[r2SCAN] CoRuTe4 (space group P21/c): volume = 22.1 Å^3/atom
[HSE06] ZnGeMoO6 (space group Pbcn, #60): volume = 10.3 Å^3/atom
[HSEsol] Cu16CdBe7SnSi7Te32 (space group Cm, #8): volume = 25.1 Å^3/atom
[r2SCAN] Nb4Al2C3 (space group P6_3/mmc, #194): volume = 13.9 Å^3/atom
[r2SCAN] Fe9Te8 (space group P4mm): volume = 24.1 Å^3/atom
[HSE06] TiSi4O10 (space group I-4, #82): volume = 17.1 Å^3/atom
[r2SCAN+rVV10] MoTe5O18 (space group P-3, #147): volume = 11.4 Å^3/atom
[r2SCAN+rVV10] BaSr2Ge4Se (space group I4/mcm, #140): volume = 28.3 Å^3/atom
[r2SCAN] Hf4Zr5N10 (space group P6_3/mmc, #194): volume = 12.1 Å^3/atom
[r2SCAN] ReOs3Ir3 (space group P6_3/m, #176): volume = 14.1 Å^3/atom
[r2SCAN+U] Mg6VO8 (space group I4/mmm): volume = 9.9 Å^3/atom
[r2SCAN+rVV10] GeS (space group P213): volume = 22.4 Å^3/atom [experiment: GeS (Pnma): volume 20.48 Å³/atom (diffraction)]
[r2SCAN] BaV2O6 (space group Pmc2_1, #26): volume = 16.9 Å^3/atom
[r2SCAN] Fe6Ni7Al14 (space group R-3, #148): volume = 12.1 Å^3/atom
[r2SCAN] LiTi2Ta6Nb10C15S6 (space group P-31m, #162): volume = 12.9 Å^3/atom
[r2SCAN+rVV10] InOCl (space group R3m, #160): volume = 17.7 Å^3/atom
[r2SCAN] HfNi4P4 (space group P4/mmm, #123): volume = 13.9 Å^3/atom
[r2SCAN] Ag2GeSeS2 (space group Cmc2_1, #36): volume = 23.6 Å^3/atom
[r2SCAN] KGd(CO3)2 (space group C2/c, #15): volume = 13.6 Å^3/atom
[PBE0] Sr16AuHf7O32 (space group P2/m, #10): volume = 15.2 Å^3/atom
[r2SCAN] CsY6Au14 (space group P4/mmm, #123): volume = 23.0 Å^3/atom
[r2SCAN+rVV10] In32P31I (space group P-43m): volume = 26.0 Å^3/atom
[r2SCAN] LuNi (space group Pnma, #62): volume = 18.4 Å^3/atom
[r2SCAN] Gd2ZrO5 (space group Cmcm, #63): volume = 16.2 Å^3/atom
[HSE06] Na2MgGeO4 (space group Pc, #7): volume = 13.4 Å^3/atom
[r2SCAN] ε-CoSi: volume = 10.5 Å^3/atom
[r2SCAN] MnSi2 (space group Cmce, #64): volume = 13.0 Å^3/atom
[r2SCAN] NpHO (space group R-3m, #166): volume = 14.0 Å^3/atom
[r2SCAN] Zr4VN (space group C2/c, #15): volume = 18.6 Å^3/atom
[r2SCAN] BaSrMg2Ta2N6 (space group P21/m): volume = 14.3 Å^3/atom
[r2SCAN] VAs2 (space group I4/mcm, #140), non-spin-polarized: volume = 15.6 Å^3/atom
[r2SCAN+U] GdAg7Mn7InF48 (space group P1): volume = 13.1 Å^3/atom